{"formula": "PdGa5", "sg": "P-62m, No. 189", "xc": "HSE03", "theoretical bandgap energy [eV]": 0.00, "experiment": "PdGa5 (I4/mcm): band gap = 0 eV (a metal, no gap)"}
{"formula": "Co3Pt6CuNi2", "sg": "C2/m", "xc": "PBEsol+DMFT", "theoretical bandgap energy [eV]": 0.00}
{"formula": "Hf4ZnGeC2", "sg": "P-6m2, No. 187", "xc": "hybrid DFT (HSE06)", "theoretical bandgap energy [eV]": 0.00}
{"formula": "CaZnGeSe4", "sg": "I-4, No. 82", "xc": "DSH", "theoretical bandgap energy [eV]": 3.45}
{"formula": "Ca3Zn2Ga", "sg": "P4/mmm", "case": "+0.5% biaxial strain in the (100) plane", "xc": "r2SCAN+SOC", "theoretical bandgap energy [eV]": 0.00}
{"formula": "CdIn2SnAs4", "sg": "I-42m", "xc": "rSCAN", "theoretical bandgap energy [eV]": 0.00}
{"formula": "Cd2BiSbO6", "sg": "R-3", "xc": "hybrid DFT (HSE06)", "theoretical bandgap energy [eV]": 3.34}
{"formula": "Ca4Si2Se7S", "sg": "Pm, No. 6", "xc": "DFT (r2SCAN)", "theoretical bandgap energy [eV]": 2.85}